Formula  Symmetry  System  Method  Volume [Å³/atom]  observed
wurtzite GaAs  P63mc  -  DFT-PBE  24.0  GaAs (F-43m): volume 22.59 Å³/atom (diffraction)
Th2P2SeS  P21/m  pressure: 3 GPa  SevenNet-l3i5 (machine-learned potential)  21.8  -
W3MoS8  Imm2  (010) in-plane biaxial strain of +1%  PBE+D3(BJ)  17.7  -
CsAgO  I4/mmm  -  DFT-PBE  28.5  volume 26.96 Å³/atom (diffraction)
Mg3Cd3S5Se  P3m1  -  DFT-PBEsol  24.2  -
VNb2TaO8  Cmm2  -  DFT-PBEsol  11.3  -
MnFe7  Cmmm  -  DFT-PBEsol  10.8  -
Bi2Te2Se  R3m  -  GFN1-xTB (tight binding)  28.8  -
GdRu2SiC  Cmcm  -  PBE+U  15.3  volume 15.17 Å³/atom (293 K, diffraction)
FePt3  P4/mmm  pressure: 3 GPa  SevenNet-0 (machine-learned potential)  14.5  FePt3 (Pm-3m) at ambient pressure: volume 14.42 Å³/atom (diffraction)
InGa5N6  Cm  (001) in-plane biaxial strain of +1.5%  DFT-PBEsol  12.2  -
Sn2GeC5  Pmm2  -  DFT-PBEsol  14.6  -